Formula, Symmetry, Case, Theory, Calculated E_gap [eV], lab value
Pb₂SeTe, No. 166, "(112̄0) facet, 4.4 Å thick layer", PBE, 1.25, "bulk PbSe0.5Te0.5 (alloy, Fm-3m): band gap = 0.3 eV (300 K, optical gap)"
BiSbSeTe₂, No. 160, -, LDA (VWN), 0.16, -
PtS2, P-3m1, "sheet, 3 layers", HSE06, 1.10, "PtS2 (P-3m1): optical gap = 1.6 eV (nanostructure, 1 layer)"
HfNiSi, F-43m, -, HSE06, 0.89, -
Zn₃Mg₃TeSe₅, No. 157, -, PBEsol, 1.63, -
GeSiO₄, No. 20, -, HSE06@PBE, 5.94, -
SnSiC2, R3m, -, PBEsol, 0.89, -
Mg₂SSe, No. 160, "(112̄0) facet, 8.3 Å thick layer", PBE, 2.89, -